First-principles data

| formula | space group | case | method | remark | result | experiment |
|---|---|---|---|---|---|---|
| WAl | Cmmm | - | DFT-r2SCAN | - | theoretical density 11.52 g cm⁻³; mean nearest-neighbor separation 2.687 Å; cell parameter a 3.263 Å; lattice parameter b 4.361 Å; cell parameter along the c axis 4.269 Å; ⟨d_NN⟩ (W site, 14-fold coordination) 2.884 Å | - |
| α-Sr3P2O8 | R-3m | (0001)-plane biaxial strain: -0.8% | PBE0@PBE | - | theoretical lowest direct bandgap 8.765 eV | - |
| Ga5P4As | I-4 | - | DFT-HSE06 | - | theoretical bandgap energy 2.2 eV | Ga5P4As (alloy, F-43m): band gap = 2.2 eV (300 K) |
| Sr2CaMoO6 | Fm-3m | at 1.5 GPa | PET-OMat-S (machine-learned potential) | - | lowest zone-center optical phonon frequency (negative if imaginary) -174.1 cm-1 | - |
| Cu2STe | P3m1 | - | PET-OMAD-S (machine-learned potential) | without LO-TO splitting | maximum zone-center phonon frequency (no LO-TO splitting) 344 cm-1 | - |
| beta-Si3N4 | P63/m | - | GFN1-xTB (tight binding) | - | lowest zone-center optical phonon frequency (negative if imaginary) 146.0 cm-1 | - |
| rock-salt InSe | Fm-3m | - | WC | - | electronic density of states near the Fermi level (within about 0.2 eV) 0.479 states/eV per atom; mean Fermi speed 8.814 10⁵ m/s | - |
| Lu2O3 | R-3c | - | DFT-PBEsol | - | theoretical density 9.788 g cm⁻³; mean nearest-neighbor separation 2.178 Å; cell parameter a 5.624 Å; cell parameter along the c axis 14.79 Å; ⟨d_NN⟩ (Lu site, 6-fold coordination) 2.236 Å | Lu2O3 (Ia-3): density = 9423 kg/m³, or 9.423 g/cm³ |
| Ni3Cu5 | Cm | (001)-plane biaxial strain: +0.75% | DFT-PBEsol | - | longest Cu–X distance (X = first-shell neighbor) 2.531 Å; strain along the (001) plane normal -0.831 % | - |
| L10 FePt | P4/mmm | -1% biaxial strain in the (001) plane | MEAM (force field) | without LO-TO splitting | maximum zone-center phonon frequency (no LO-TO splitting) 224 cm-1 | - |
| Cd4CBr4 | I4/mmm | - | SevenNet-l3i5 (machine-learned potential) | - | lowest zone-center optical phonon frequency (negative if imaginary) 23.33 cm-1 | - |
| Sr3ZrRuO7 | I4mm | - | DFT-r2SCAN | - | atomic volume 14 A^3/atom | - |